HgCd5S2Te4 [P3m1] by PET-MAD-S 1.6 (machine-learned potential) => C44 9.32 GPa, polycrystalline Poisson's ratio ν (Hill average) 0.368, polycrystalline longitudinal sound velocity 3.193 km/s, polycrystalline transverse sound velocity 1.459 km/s, elastic-constant Debye temperature T_D 154.5 K
LaCaPtAl [R3m] by PBEsol => incompressibility 26 GPa
CaScGe2 [Amm2], on the lattice of YScGe2 by HSE06 => average DOS within approximately ±0.2 eV of the Fermi level 0.459 states/eV per atom, average band velocity magnitude at E_F 4.515 10⁵ m/s
cubic Cs₂SrCdCl₆ [Fm3̄m, cubic], +1.6% biaxial strain in the (110) plane by PBEsol => V/N 32.0 Å³/atom
tetragonal PtZnGe₄N₄ [P4₂/mcm, tetragonal] by PBEsol => lowest zone-centre optic mode frequency (negative when imaginary) -92.38 1/cm, mean high-frequency relative permittivity 5.105, polarization-averaged long-wavelength refractive index 2.259
monoclinic K₂RbSc₃Se₆ [Cm, monoclinic] by r2SCAN (remark: doubtful) => CBM effective mass 0.83 m0
omega-phase Nb, +3% uniaxial strain along [1-100] by PBEsol => V/N 18.0 Å³/atom; vs measured: unstrained Nb (Im-3m): volume 18.56 Å³/atom (diffraction)
Pt8Ga [I4/mmm] by LDA (remark: doubtful: it includes the strain energy of another functional's geometry) => ΔE_f -0.18 eV atom⁻¹
VPd3 [Pm-3m], +2.25% uniaxial strain along [111], other dimensions held by HISS (remark: not the ground state; doubtful) => lowest zone-centre optic mode frequency (negative when imaginary) 119.4 1/cm
tetragonal AgZn₂AlSe₄ [I4̄2m, tetragonal] by mBJ => hole effective mass (harmonic mean over directions) 0.726 m0
monoclinic Al₃BiSb₂O₆ [C2/m, monoclinic] by PBEsol => incompressibility 150 GPa
monoclinic Cu₂NiSiO₄ [P2/m, monoclinic], -1.6% uniaxial strain along [001] by r2SCAN (remark: without LO-TO splitting) => top zone-centre optical mode 813 1/cm
rhombohedral InAlO₃ [R3c, rhombohedral] by PBEsol => static ε_r 13.3
Ge2Pb7C [R3m] by r2SCAN => calculated E_gap 0.00 eV
monoclinic Pd₆AgAu₃Sn₂ [Cm, monoclinic] by HISS => average DOS within approximately ±0.4 eV of the Fermi level 0.232 states/eV per atom
monoclinic Sr₂Nb₂O₇ [C2/m, monoclinic] by PBEsol => V/N 17.6 Å³/atom; vs measured: Sr2Nb2O7 (Cmc21): volume 13.58 Å³/atom (diffraction)
CaCu2As2 [P-3m1] by AM05 => average DOS within approximately ±0.2 eV of the Fermi level 0.592 states/eV per atom
tetragonal Fe₂C [I4/mcm, tetragonal] by LDA => average DOS within approximately ±0.2 eV of the Fermi level 1.024 states/eV per atom, DOS spin polarization near E_F -28.35 %, largest on-site spin moment 1.638 Bohr magnetons
monoclinic ordered AgInS₁.₅Se₀.₅ [C2, monoclinic] by HSE06 => calculated E_gap 1.38 eV
monoclinic AgAuTe₂ [C2/m, monoclinic] by HISS (remark: doubtful: it relaxed to a cell whose proportions differ from the given one's by over 8%) => V/N 28.6 Å³/atom
Zr2Si2SeS [P4mm] by SCAN+rVV10 (remark: doubtful) => enthalpy of mixing ΔH_mix from the P4/nmm end members ZrSiS and ZrSiSe 9.095 meV per atom
Hf2SiN [P63/mmc] by r2SCAN => V/N 14.7 Å³/atom
triclinic LiAgHgSiSe₃Te [P1, triclinic] by optB86b-vdW => ΔE_f -0.39 eV atom⁻¹
NbVWSi6 [Fmm2] by r2SCAN => intrinsic resistivity at 300 K 14.2 μΩ·cm
monoclinic Na₂AcYTe₂S₂ [P2/m, monoclinic] by HSE06 (remark: doubtful) => hole effective mass (harmonic mean over directions) 0.542 m0
monoclinic Y₅Sc₃O₄ [C2, monoclinic] by PBEsol => V/N 17.9 Å³/atom
tetragonal BeMg₃O₄ [I4̄2m, tetragonal] by r2SCAN => ΔE_f -2.79 eV atom⁻¹
cubic Co₇Al [Fm3̄m, cubic] by r2SCAN => calculated density 8.207 g/cm³, mean nearest-neighbor separation 2.505 Å, a-axis length 7.085 Å, ⟨d⟩ from the Co site to its 12 NNs 2.505 Å
trigonal ordered In₀.₂₅Al₀.₇₅N [P3m1, trigonal], +2% uniaxial strain along [0001] by PBEsol => calculated direct band gap 1.187 eV
A15 Ti₃Pt, +1% biaxial strain in the (111) plane by MEAM (force field) => lowest zone-centre optic mode frequency (negative when imaginary) 102.7 1/cm
orthorhombic K₂Li₂ZrTe₄ [C222, orthorhombic] by r2SCAN (remark: without LO-TO splitting) => top zone-centre optical mode 375 1/cm
orthorhombic LaIBr₂ [Cmc2₁, orthorhombic], +2% uniaxial strain along [100] by r2SCAN+D3(BJ) (remark: without LO-TO splitting) => top zone-centre optical mode 161 1/cm